Task: estimate the r2SCAN result for V3TaB4 in Cm (atomic ordering with Imm2 symmetry).
Answer: lattice constant a 6.228 Å, lattice constant b 6.026 Å, lattice constant c 4.388 Å, density 8.131 g/cm³ and mean distance to the nearest neighbour 2.028 Å

Q: What does r2SCAN give for Al2Zn2Ti2Hf in C2/m ((001)-plane biaxial strain: +0.75%)?
A: The lattice constant a is 8.429 Å, the lattice constant b is 5.882 Å, the lattice constant c is 9.515 Å, the density is 6.626 g/cm³, the mean distance to the nearest neighbour is 2.660 Å and the shortest distance from Ti to its first shell of neighbours is 2.807 Å.

Task: estimate the r2SCAN result for Ga (gallium) in R-3m ((0001)-plane biaxial strain: -0.75%).
Answer: lattice constant a 6.944 Å, lattice constant c 18.43 Å, density 5.415 g/cm³, mean distance to the nearest neighbour 2.511 Å, shortest distance from Ga to its first shell of neighbours 2.406 Å and longest distance from Ga to its first shell of neighbours 2.665 Å
In experiments on unstrained Ga (orthorhombic, A11, Cmce), the density is 5.907 g/cm³.

Task: estimate the HSE06 result for Hg2Be3Se3Te2 in Cm (-1% uniaxial strain along [010]).
Answer: lattice constant a 13.40 Å, lattice constant b 3.956 Å, lattice constant c 9.994 Å, density 6.540 g/cm³, mean distance to the nearest neighbour 2.367 Å and shortest distance from Be to its first shell of neighbours 2.210 Å

Task: estimate the r2SCAN result for In2Ba3O6 in I4/mmm.
Answer: lattice constant a 4.207 Å, lattice constant c 21.65 Å, density 6.392 g/cm³ and mean distance to the nearest neighbour 2.255 Å
As measured, In2Ba3O6 (I4/mmm) has a = 4.192, c = 21.689 Å (diffraction).

Q: What does r2SCAN give for RbSbF4 in C2 (remark: doubtful: two programs disagree under PBEsol)?
A: The lattice constant a is 7.802 Å.

Q: What does r2SCAN give for AgNiIn2 in P3m1 (at 16 GPa)?
A: The lattice constant a is 2.991 Å, the lattice constant c is 8.530 Å, the density is 9.958 g/cm³, the mean distance to the nearest neighbour is 2.612 Å, the shortest distance from Ni to its first shell of neighbours is 2.520 Å and the longest distance from Ni to its first shell of neighbours is 2.569 Å.

Task: estimate the r2SCAN result for hcp Al in P63/mmc (remark: doubtful: the k-mesh, or the interpolation on it, may be too coarse).
Answer: lattice constant a 2.821 Å, mean distance to the nearest neighbour 2.821 Å, shortest distance from Al to its first shell of neighbours 2.821 Å and longest distance from Al to its first shell of neighbours 2.831 Å

Q: What does HSE06 give for ZnNbVO6 in Cm?
A: The lattice constant a is 9.539 Å, the lattice constant b is 3.652 Å, the lattice constant c is 6.555 Å, the density is 4.798 g/cm³, the mean distance to the nearest neighbour is 1.793 Å and the β of the conventional cell is 112.3 °.

Q: What does r2SCAN give for PdLa2As2 in P6_3/mmc (1.5 GPa)?
A: The lattice constant a is 4.379 Å, the lattice constant c is 15.03 Å, the density is 7.105 g/cm³ and the mean distance to the nearest neighbour is 2.864 Å.

Task: estimate the r2SCAN result for PbSn3Pd8 in Pm (ε_[100] = -2%, uniaxial).
Answer: lattice constant a 5.640 Å, lattice constant b 4.398 Å, lattice constant c 8.275 Å, density 11.45 g/cm³, mean distance to the nearest neighbour 2.710 Å and shortest distance from Pd to its first shell of neighbours 2.669 Å

Task: estimate the r2SCAN result for infinite-layer FeCaO2 in P4/mmm.
Answer: lattice constant a 3.881 Å, lattice constant c 3.165 Å, density 4.456 g/cm³ and mean distance to the nearest neighbour 2.081 Å
Measurements on FeCaO2 (P4/mmm) find a = 3.891, c = 3.354 Å (diffraction).

Q: What does r2SCAN+rVV10 give for GaBr2 in Cm (remark: doubtful: two programs disagree under rev-vdW-DF2)?
A: The lattice constant a is 7.976 Å and the lattice constant b is 9.587 Å.

Task: estimate the r2SCAN result for CaCuO2 in Cmmm (+1% uniaxial strain along [001]).
Answer: lattice constant a 5.387 Å, lattice constant b 11.01 Å, lattice constant c 3.180 Å, density 4.778 g/cm³, mean distance to the nearest neighbour 2.060 Å and shortest distance from O to its first shell of neighbours 1.931 Å

Task: estimate the r2SCAN result for CoSn2 (cobalt distannide) in I4/mcm (ε_[001] = -1.5%, uniaxial).
Answer: lattice constant a 6.336 Å, lattice constant c 5.350 Å, density 9.165 g/cm³, mean distance to the nearest neighbour 2.701 Å, shortest distance from Co to its first shell of neighbours 2.675 Å and longest distance from Co to its first shell of neighbours 2.714 Å
When unstrained CoSn2 (C16 (CuAl2 type), I4/mcm) is measured, a = 6.361, c = 5.452 Å (X-ray diffraction).

Q: What does r2SCAN give for Hg2Cd2SSe3 in R3m?
A: The lattice constant a is 4.316 Å, the lattice constant c is 42.26 Å, the density is 6.541 g/cm³ and the mean distance to the nearest neighbour is 2.627 Å.